crystal & symmetry & system & functional & remark & result & experimental value \\
\hline
orthorhombic TaHf2Si2Ge & Cmmm & - & r2SCAN+SOC & - & mean density of states in a window of roughly ±0.2 eV centred on EF 0.455 states/eV per atom & - \\
tetragonal Pt3Co4Ti & I4/mmm & at p = 9 GPa & DFT (LDA) & - & mean density of states in a window of roughly ±0.2 eV centred on EF 1.031 states/eV per atom; spin polarization near EF -55.11 %; maximum local spin moment 1.210 Bohr magnetons & - \\
orthorhombic Tl2Co & Fddd & - & DFT (r2SCAN) & - & net spin moment 0.55 Bohr magnetons per atom & - \\
orthorhombic Pt2LaCaSi4 & Amm2 & - & hybrid DFT (HSE06) & - & V/N 19.1 Å^3/atom & - \\
monoclinic Cd2SrK2Te4 & C2/m & - & r2SCANh & - & calculated band gap 2.25 eV & - \\
trigonal Sc4Sb2GeP & P-3m1 & - & MACE-MPA-0 (machine-learned potential) & - & K0 69 GPa & - \\
hexagonal tungsten monophosphide (WP) & P6_3/mmc & - & DFT (LDA) & - & mean density of states in a window of roughly ±0.2 eV centred on EF 0.808 states/eV per atom & - \\
trigonal Ni2Fe3 & P-3m1 & using the Al3Ni2 cell parameters & DFT (r2SCAN) & - & net spin moment 2.13 Bohr magnetons per atom & unstrained Fe0.6Ni0.4 (alloy, Fm-3m): saturation moment per atom = 1.673 μB (5 K, SQUID magnetometry) \\
InGe2 & I4/mmm & - & MACE-MPA-0 (machine-learned potential) & doubtful: it relaxed to a cell whose proportions differ from the given one's by over 8%; without LO-TO splitting & maximum zone-center phonon frequency (no LO-TO splitting) 113 1/cm & - \\
Mg7S5Se2 & R-3m & -1.6% biaxial strain in the (0001) plane & hybrid DFT (HSE06) & - & unit-cell edge length a 3.663 Å; lattice constant c 64.39 Å; mass per unit volume 3.251 g/cc; average distance from each atom to its closest neighbor 2.602 Å; shortest Se–X distance (X in the first shell) 2.664 Å; maximum first-shell Se–neighbour separation r_max 2.664 Å & - \\
C3H6N8 & P-1 & at 0.5 GPa & rVV10 & - & calculated minimum direct band gap 3.778 eV & - \\
TiCl2 & Fmm2 & -0.5% biaxial strain in the (010) plane & PBEsol+DMFT & - & calculated band gap 0.58 eV & - \\